1. CoGaGe (space group P4/nmm, No. 129), (100) facet, thickness t = 9.8 Å: PBEsol work function 4.8 eV
2. CaZn2Bi2 (space group P-3m1, No. 164): PET-OMat-S (machine-learned potential) V/N 29 Å³/atom
3. zincblende InP, (110) facet, thickness t = 18.7 Å: LDA ionization potential (IP) 5.3 eV [lab value: ionisation energy 5.68 eV (single crystal, (110) face, photoelectric threshold)]
4. La2CoPtGe4 (space group Amm2, No. 38), (010) facet, thickness t = 6.4 Å: SevenNet-0 (machine-learned potential) γ_surf 0.9 J/m2
5. VSn2Se6 (space group C2/m), sheet, 1 layer: BEEF-vdW density of states within about 0.2 eV of the Fermi energy 0.471 states/eV per atom, spin polarization near the Fermi level 80.92 %, max. atomic spin moment ms 1.263 μB
6. SnZrS3 (space group Pnma, No. 62), (010) facet, thickness t = 5.5 Å: r2SCAN+D3(BJ) calculated band gap 1.8 eV [lab value: bulk SnZrS3 (Pnma): band gap 1.16 eV (powder, optical measurement)]
7. ZnGaNO (space group Pmc2_1, No. 26), (010) facet, thickness t = 5.6 Å: LAK (remark: doubtful: it includes the strain energy of another functional's geometry) γ_surf 1.4 J/m2
8. Ba3SiO5 (space group I4/mcm, No. 140), Co-for-Si substitution (Co_Si), 1 out of 4: PBEsol calculated widest gap in the density of states around EF 1.942 eV, calculated energy gap between occupied and unoccupied states 0.448 eV
9. AlB2-type MnB2 (space group P6/mmm), Cu substituting for Mn, 1 in 8: PET-OMat-S (machine-learned potential) ΔE_sub 2.7 eV
10. CaZnGe2N4 (space group I-4, No. 82): MACE-MPA-0 (machine-learned potential) heat of formation -0.4 eV/atom
11. ordered LaAs0.5Sb0.5 (space group P4/mmm, No. 123): PBEsol heat of formation -1.3 eV/atom
12. NbRh, (001)-oriented film, about 11 Å thick, with vanadium in place of the outermost niobium: HSE06 magnetization M 0.4 μ_B/atom
13. Y2AgGe2 (space group P4/mbm, No. 127), Si-for-Ge substitution (Si_Ge), 1 out of 12: PBEsol density of states within about 0.4 eV of the Fermi energy 0.456 states/eV per atom
14. PtS2 (space group Pbca, No. 61): r2SCAN+rVV10 V/N 20 Å³/atom [lab value: PtS2 (P-3m1): volume 18.26 Å³/atom (diffraction)]
15. MgCu4P2, (001)-oriented film, film thickness ~9 Å, plane indexed on the ordered lattice, Cd replacing the outermost Mg atoms: r2SCAN calculated band gap 0.0 eV
16. 2H delafossite YCuO2, Lu-for-Y substitution (Lu_Y), 1 out of 8: DSH calculated widest gap in the density of states around EF 4.915 eV, calculated energy gap between occupied and unoccupied states 4.915 eV [lab value: undoped YCuO2 (phase not stated): optical gap 3.5 eV]
17. HPbOI (space group C2/m, No. 12), neutral F interstitial (F_i), 32-atom host supercell: r2SCAN+rVV10 (remark: doubtful: the cell, or its vacuum, may be too small for this result) maximum host-atom displacement 0.473 Å
18. Sr2Zn4GaSn3 (space group P-4m2), Sb substituting for Sn (4-fold site), 1 in 12: r2SCAN+D3(BJ)-ATM (remark: doubtful: it includes the strain energy of another functional's geometry) ΔE_sub -0.1 eV
19. K2BaCuN6O12 (space group Fmmm, No. 69), neutral O-site vacancy (V_O) (site 3 of 3), 44-atom host supercell: r2SCAN+rVV10 total magnetic moment per cell 0.000 μB, max. atomic spin moment ms 0.551 μB
20. Ti3FeIr2 (space group P4/mmm): HSE12 calculated band gap 0.0 eV
21. ordered Mg0.25Cd1.75Si (space group P-43m, No. 215): PET-OMAD-S (machine-learned potential) Hill shear modulus 18.03 GPa, aggregate Young's modulus Y (VRH) 49.36 GPa, maximum zone-centre phonon frequency ω_max of the modelled cell 267.1 cm-1, mixing enthalpy with respect to Fm-3m Mg2Si and Fm-3m Cd2Si -5.631 meV/atom, Poisson's ratio from the Hill-averaged bulk and shear moduli 0.369, polycrystalline longitudinal sound velocity 3.811 km/s
22. TiBr2I (space group Cmcm, No. 63): rev-vdW-DF2 heat of formation -1.4 eV/atom
23. SnHf2MoS8 (space group C2/m, No. 12), neutral Li interstitial (Li_i), 24-atom simulation cell, with respect to the elemental phases: PBEsol defect formation energy -2.4 eV
24. LaBiAl2O6 (space group Imm2, No. 44), P-for-O substitution (P_O) (site 2 of 3), with 16.7% phosphorus: PBEsol calculated widest gap in the density of states around EF 1.004 eV, calculated energy gap between occupied and unoccupied states 0.000 eV
25. ordered In0.5Al0.5Se (space group Cc, No. 9), neutral Al-site vacancy (V_Al), 32-atom simulation cell, with respect to the elemental phases: MACE-MPA-0 (machine-learned potential) defect formation energy 1.6 eV
26. MoPd2Au2 (space group P-3m1, No. 164), (10-10) facet, thickness t = 7.2 Å: HSE12s work function 4.8 eV
27. Pt4Pd4Bi (space group I4/mmm, No. 139), (100) facet, thickness t = 8.5 Å: HISS work function 4.9 eV
28. LiSr3IrO6 (space group R-3c, No. 167): TM density of states within about 0.4 eV of the Fermi energy 0.346 states/eV per atom, spin polarization near the Fermi level -70.62 %, max. atomic spin moment ms 1.119 μB
29. Ca3Pt2In3 (space group P-62m, No. 189), (10-10) facet, thickness t = 12.7 Å: HSE06 (remark: doubtful: it includes the strain energy of another functional's geometry) γ_surf 0.8 J/m2
30. GaAl2N2P (space group P3m1, No. 156): HSE06 density of states within about 0.4 eV of the Fermi energy 0.022 states/eV per atom
31. NbVCo2 (space group P4/mmm, No. 123), Fe-for-Co substitution (Fe_Co), 1 out of 16: MACE-MPA-0 (machine-learned potential) ΔE_sub 0.0 eV
32. ScAl2Si (space group I-4m2, No. 119), neutral Al-site vacancy (V_Al) (site 2 of 2), 36-atom simulation cell, with respect to the elemental phases: PBEsol (remark: doubtful) defect formation energy 2.1 eV